Computed values

compound	space group	case	functional	remark	result	measured
MnTiF6	P-1	-1% biaxial strain in the (010) plane	DFT (PBEsol)	-	maximum first-shell Ti–neighbour separation r_max 1.876 Å; out-of-plane strain ε_⊥ for the (010) orientation -0.398 %	-
tetragonal FeCo4Ni4	I4/mmm	-	PET-OMat-S (machine-learned potential)	-	mean atomic volume 10.9 A^3/atom	-
triclinic C13H12N2O2	P-1	+1.6% (001) biaxial strain	HSE06+D3	-	a-axis length 6.743 Å; lattice parameter b 9.121 Å; c 10.45 Å; density ρ 1.357 g cm⁻³; ⟨d_NN⟩ 1.149 Å; smallest first-neighbour distance of carbon 1.080 Å	C13H12N2O2 (P-1): a = 6.737, b = 9.515, c = 10.495 Å (single crystal, 298 K, single-crystal X-ray diffraction, on the paper's own axes)
monoclinic C6N6O3	P21/c	at 4 gigapascals	r²SCAN+D3(BJ)	-	a-axis length 12.82 Å; lattice parameter b 8.318 Å; c 6.086 Å; density ρ 2.094 g cm⁻³; ⟨d_NN⟩ 1.270 Å; smallest first-neighbour distance of nitrogen 1.151 Å	C6N6O3 (P21/c): a = 13.639, b = 8.899, c = 6.925 Å (single crystal, 293 K, single-crystal diffraction, on the paper's own axes)
tetragonal Hf2TiRu	P4/mmm	-	OFR2	-	average DOS within approximately ±0.2 eV of the Fermi level 1.242 states/eV per atom; average electron speed at the Fermi level 2.950 10⁵ m/s	-
hexagonal SnGe2	P6222	-	DFT (PBEsol)	-	ΔH_f 0.21 eV/atom	-
Mg2Al2Se5	P-3m1	-	rev-vdW-DF2	-	hole eff. mass (directional harmonic avg.) 0.601 mₑ	-
tetragonal SrZn2InGe	I4mm	-	WC	doubtful: it includes the strain energy of another functional's geometry	ΔH_f -0.33 eV/atom	-
tetragonal FeSnAl	I4mm	-	DFT (r2SCAN)	without LO-TO splitting	highest optical phonon frequency at Γ 365 cm⁻¹	-
tetragonal SrTe3	P-421m	at 2 gigapascals	DFT-LDA	-	mean atomic volume 29.1 A^3/atom	-
double perovskite Sr2AlNbO6	-	[111] axis strained uniaxially by +2.4%	DFT (r2SCAN)	doubtful: the result may have an error that comes from the set-up or the analysis	electron effective mass 0.96 mₑ	-
cubic CoNiAl2	Fm-3m	-	GAM	-	K_0 151 GPa	-